Calculated properties

Calculations on ordered WSe1.5Te0.5 (P3m1) with r²SCAN+rVV10 (remark: without LO-TO splitting) yield a top optical phonon of 303 cm-1. Calculations on calcium ruthenium oxide (CaRuO4) (I4_1/a) (+1% biaxial (001) strain at constant perpendicular cell length) with MACE-MPA-0 (machine-learned potential) (remark: without LO-TO splitting) yield a top optical phonon of 760 cm-1. Calculations on beta-gallium oxide (-2% uniaxial strain parallel to [010]) with PBEsol (remark: without LO-TO splitting) yield a top optical phonon of 740 cm-1. Experiment gives unstrained Ga2O3 (beta, monoclinic, C2/m) a highest zone-centre phonon of 767.3 cm⁻¹ (293 K, polarized micro-Raman). Calculations on LiIn2SbTe2 (I-4m2) (+1.5% biaxial (110) strain at constant perpendicular cell length) with HSE06 (remark: without LO-TO splitting) yield a top optical phonon of 286 cm-1.